DFT results

Compound & Symmetry & Case & Functional & Remark & Result & observed \\
\hline
TaSi5Ge6 & C2 & - & GFN1-xTB (tight binding) & - & elastic-constant Debye temperature T_D 266.9 K & - \\
Ga2TeSe & - & 2D sheet, -1% in-plane uniaxial strain perpendicular to the shortest lattice vector & SevenNet-l3i5+D3(BJ) (machine-learned potential) & - & energy difference ΔE with respect to the unstrained lattice 0.369 meV per atom; 2D uniaxial stress σ (positive in tension) -0.353 N/m & - \\
Mg2CdZnO4 & P4/mmm & -0.5% biaxial strain parallel to (100) & PBE & - & average volume per atom 11.0 Å^3/atom & - \\
Fe3PtB2 & Fmm2 & in the Fe3NiB2 lattice & PBEsol & - & mean nearest-neighbor separation 2.106 Å; average distance from the Pt site to its 15 nearest neighbors 2.462 Å & - \\
Sc3InN4 & C2/c & - & PET-OMat-S (machine-learned potential) & - & heat of formation -1.39 eV per atom & - \\
Ni2CdZnO4 & Cm & - & PBE & not the ground state & crystal density 5.906 g/cm^3; mean nearest-neighbor separation 1.994 Å; lattice parameter a 11.28 Å; cell parameter along the b axis 3.300 Å; c 6.550 Å; angle between the a and c axes of the conventional cell 124.1 deg & - \\
Bi2O2Se & I4/mmm & -3% [001] uniaxial strain & mBJ & - & calculated band gap 1.04 eV & - \\
HfTiSiGeO8 & I-4m2 & in the HfZrSiGeO8 lattice & PBEsol & - & calculated band gap 2.46 eV & - \\
Ta8C5 & R-3m & - & PBE & - & heat of formation -0.60 eV per atom & - \\
PdSn4 & Ccce & - & vdW-DF-C09 & - & DOS near E_F (about ±0.2 eV) 0.413 states/eV per atom & - \\
SnGe4O5 & I4/mmm & - & PBE & - & heat of formation -0.89 eV per atom & - \\
RbCoZn3F9 & P1 & - & PBE+U & - & maximum spin magnetic moment on a single atom 2.800 Bohr magnetons & - \\
MoWAl2N4 & P3m1 & - & PBEsol & - & average volume per atom 11.0 Å^3/atom & - \\
Sc5InN6 & C2/m & - & PBEsol & without LO-TO splitting & highest-frequency Γ mode without LO–TO splitting 636 1/cm & - \\
Al5As3Sb2 & Imm2 & - & PBE+D4 & - & hole effective mass (harmonic mean over directions) 0.315 m0 & - \\
Al3B5N8 & Pm & external pressure of 1 GPa & PBE+D3(BJ) & - & lattice parameter a 4.723 Å; cell parameter along the b axis 2.665 Å; c 12.02 Å; crystal density 2.712 g/cm^3; mean nearest-neighbor separation 1.526 Å; shortest N–X distance (X in the first shell) 1.378 Å & - \\
BiAlO3 & P63/mmc & - & r2SCAN+rVV10 & - & effective mass of electrons 0.28 m0 & - \\
Fe6CoPt & P4/mmm & - & PBE & - & net magnetic moment μ 2.26 μB per atom & - \\
thortveitite-type Cd2As2O7 & - & +0.75% biaxial strain parallel to (001) & PBE & doubtful: the differences between the cells may be largely numerical noise or rounding & hole effective mass (harmonic mean over directions) 1.721 m0 & - \\
CdGeCl6 & - & 2D sheet & PBE & without LO-TO splitting & highest-frequency Γ mode without LO–TO splitting 322 1/cm & - \\
Sr3PtCrO6 & C2/c & - & PBE+U & - & maximum spin magnetic moment on a single atom 3.680 Bohr magnetons & - \\
CaF2-type PtGa2 & - & - & PBE & - & DOS near E_F (about ±0.2 eV) 0.425 states/eV per atom; ⟨v_F⟩ 9.738 10⁵ m/s; G_VRH 21.67 GPa; VRH Young's modulus 61.00 GPa; second-order elastic constant C11 130.2 GPa; second-order elastic constant C12 99.44 GPa & - \\
Pt2Si & P63/mmc & - & LDA & - & average volume per atom 14.5 Å^3/atom & Pt2Si (I4/mmm): volume = 15.49 Å³/atom (diffraction) \\
sulvanite Cu3NbS4 & - & +2% [001] uniaxial strain & LDA (VWN) & - & hole effective mass (harmonic mean over directions) 0.762 m0 & - \\
AlGa2N3 & Fmm2 & - & r2SCAN+rVV10 & - & average volume per atom 12.4 Å^3/atom & - \\
Lu2GaScO6 & P4/mmm & external pressure of 10 GPa & LDA & - & lattice parameter a 3.783 Å; c 7.461 Å; crystal density 8.717 g/cm^3; mean nearest-neighbor separation 2.008 Å; average distance from the Lu site to its 12 nearest neighbors 2.663 Å & - \\
KPCO & R3m & - & LDA & - & heat of formation -0.60 eV per atom & - \\
CuInSn & I4mm & external pressure of 3 GPa & MS2 & doubtful & DOS near E_F (about ±0.2 eV) 0.457 states/eV per atom; ⟨v_F⟩ 9.687 10⁵ m/s & - \\
Li3Hf2Ir3B & R3m & - & PET-OMat-S (machine-learned potential) & - & frequency of the lowest Γ-point optical mode (negative values denote imaginary frequencies) 70.61 1/cm & - \\
HgZnS2 & P63mc & - & PBEsol & - & K_0 67 GPa & - \\
18R-ZnS & - & - & LDA & - & average volume per atom 19.0 Å^3/atom & ZnS (4-layer polytype, P63mc): volume = 19.81 Å³/atom (diffraction) \\
WMoS2Se2 & P-6m2 & +2.4% biaxial strain in the (0001) plane & rev-vdW-DF2 & - & energy difference ΔE with respect to the unstrained lattice 16.95 meV per atom; mean in-plane stress σ_∥ (positive = tensile) 5.594 GPa & - \\